r²SCAN predicts that In3P2As (P-4m2) (remark: without LO-TO splitting) has a highest Γ-point phonon frequency of 326 1/cm. BEEF-vdW gives ordered Ba0.5Ca0.5AgAs (P-3m1) (-2% biaxial strain in the (11-20) plane) (remark: without LO-TO splitting) a highest Γ-point phonon frequency of 192 1/cm. GGA-PBEsol predicts that ordered Y2As0.5Sb0.5Bi (P2/m) (on the lattice of Sc4AsSbBi2) (remark: without LO-TO splitting) has a highest Γ-point phonon frequency of 238 1/cm. r²SCAN predicts that LiAuGe2 (P-6m2) (remark: without LO-TO splitting) has a highest Γ-point phonon frequency of 429 1/cm. r²SCAN gives ScNbO4 (scandium niobate) (F-43m) (remark: without LO-TO splitting) a highest Γ-point phonon frequency of 983 1/cm. rVV10 predicts that SiBr2Cl (C2/m) (at 0.5 GPa) (remark: without LO-TO splitting) has a highest Γ-point phonon frequency of 561 1/cm. GGA-PBEsol gives VGeO4 (I-4) (-2% uniaxial strain along [001]) (remark: without LO-TO splitting) a highest Γ-point phonon frequency of 833 1/cm. In experiments on unstrained SiS2 (bulk chain structure of edge-sharing tetrahedra, Ibam), the highest zone-centre phonon is 630 cm⁻¹ (Raman). PET-OMat-S+D3(BJ) (machine-learned potential) gives CdI2-type silicon disulfide (+1% uniaxial strain along [11-20], other dimensions held) (remark: without LO-TO splitting) a highest Γ-point phonon frequency of 569 1/cm. GGA-PBEsol gives YGaCO (R-3m) (on the lattice of ScGaCO) (remark: without LO-TO splitting) a highest Γ-point phonon frequency of 756 1/cm. GGA-PBEsol gives Pb3SnO6 (R-3) (+2% uniaxial strain along [11-20]) (remark: without LO-TO splitting) a highest Γ-point phonon frequency of 626 1/cm. rVV10 gives ordered WS1.25Se0.75 (Pm) (remark: without LO-TO splitting) a highest Γ-point phonon frequency of 417 1/cm. PET-OMat-S (machine-learned potential) predicts that orthorhombic copper germanium selenide (-0.5% biaxial strain in the (010) plane) (remark: without LO-TO splitting) has a highest Γ-point phonon frequency of 252 1/cm. GGA-PBEsol gives Pd2AgGa (I4/mmm) (remark: without LO-TO splitting) a highest Γ-point phonon frequency of 216 1/cm. GGA-PBEsol gives CaLaCuGa (F-43m) (remark: without LO-TO splitting) a highest Γ-point phonon frequency of 179 1/cm. r²SCAN gives Au2NiGa (P4/mmm) (remark: without LO-TO splitting) a highest Γ-point phonon frequency of 194 1/cm. SevenNet-0 (machine-learned potential) gives Ba3In2O5Se (P4/mmm) (remark: without LO-TO splitting) a highest Γ-point phonon frequency of 625 1/cm. PET-MAD-S 1.6 (machine-learned potential) predicts that NaGaSe2 (I-42d) (remark: without LO-TO splitting) has a highest Γ-point phonon frequency of 251 1/cm. MACE-MPA-0 (machine-learned potential) gives Sr2PtNi3 (R-3m) (remark: without LO-TO splitting) a highest Γ-point phonon frequency of 172 1/cm. GGA-PBEsol predicts that Nb3Co (Pm-3n) (remark: without LO-TO splitting) has a highest Γ-point phonon frequency of 316 1/cm. EAM (force field) predicts that WPtAg (P4/nmm) (+1.2% biaxial strain in the (001) plane) (remark: without LO-TO splitting) has a highest Γ-point phonon frequency of 174 1/cm. HSE predicts that Nb4N5 (I4/m) (+1.5% uniaxial strain along [100]) (remark: without LO-TO splitting) has a highest Γ-point phonon frequency of 677 1/cm. PET-OMAD-S+D3(BJ) (machine-learned potential) gives NaAlI4 (sodium tetraiodoaluminate) (I-4) (on the lattice of CuAlI4) (remark: without LO-TO splitting) a highest Γ-point phonon frequency of 349 1/cm. HSE gives BaSrCdAs2 (Cmc2_1) (-1% biaxial strain in the (001) plane) (remark: without LO-TO splitting) a highest Γ-point phonon frequency of 179 1/cm. MACE-MPA-0 (machine-learned potential) gives Lu2CuAl3 (P3m1) (remark: without LO-TO splitting) a highest Γ-point phonon frequency of 358 1/cm.